{"compound": "ThSF2", "space_group": "Pmmn, orthorhombic", "method": "HSE06", "calculated band gap [eV]": 4.11}
{"compound": "La2Pd4Ga3Si", "space_group": "P-4m2, tetragonal", "method": "HSE06", "calculated band gap [eV]": 0.00}
{"compound": "Ba2TiO3F2", "space_group": "P4/nmm", "method": "HSE06", "calculated band gap [eV]": 3.87}
{"compound": "Ge2H12B2N2", "space_group": "P21/c", "method": "LC-ωPBE", "calculated band gap [eV]": 10.39}
{"compound": "ZnMg5Se4Te2", "space_group": "P3m1, trigonal", "method": "DD-RSH-CAM", "calculated band gap [eV]": 2.29}
{"compound": "β-molybdenum monoboride", "method": "PBEsol+DMFT", "calculated band gap [eV]": 0.00, "expt.": "band gap = 0 eV (β, metallic, no gap)"}
{"compound": "C8H6N2O2Te4", "space_group": "P-1, triclinic", "system": "(010) in-plane biaxial strain of -2%", "method": "v2-sregTM", "calculated band gap [eV]": 0.00}
{"compound": "LaLuAl2O6", "space_group": "R32, rhombohedral", "method": "HSE06@PBE", "calculated band gap [eV]": 7.10}
{"compound": "Sn4ZnTe5", "space_group": "R-3m, rhombohedral", "method": "HSE06", "calculated band gap [eV]": 0.00}
{"compound": "delafossite silver aluminate", "space_group": "R-3m, rhombohedral", "method": "HSE06", "calculated band gap [eV]": 2.86, "expt.": "optical gap = 3.6 eV (powder, diffuse reflectance)"}
{"compound": "Hf2Ti4NiSb", "space_group": "Pm, monoclinic", "system": "+1.6% biaxial strain in (100), no Poisson relaxation", "method": "r2SCAN", "calculated band gap [eV]": 0.00}
{"compound": "ZrSeTe", "space_group": "P-1, triclinic", "system": "at the lattice parameters of ReSeTe", "method": "HSE06+D3(BJ)", "calculated band gap [eV]": 0.00}
{"compound": "NaSrHgBi", "space_group": "F-43m", "system": "-3% biaxial strain in the (001) plane", "method": "PBEsol+D3(BJ)", "calculated band gap [eV]": 0.20}
{"compound": "La2CoSn", "space_group": "Pnma", "method": "HSE06", "calculated band gap [eV]": 0.00}
{"compound": "mu-Nb7Ni6", "system": "uniaxial strain ε = +2% along [1-100]", "method": "r2SCAN", "calculated band gap [eV]": 0.00}
{"compound": "S (sulfur)", "space_group": "I4/mmm, tetragonal", "system": "at 2 GPa", "method": "HSE06+D3(BJ)", "calculated band gap [eV]": 0.00, "expt.": "S (native sulfur, Fddd) at ambient pressure: band gap = 2.6 eV (approximate)"}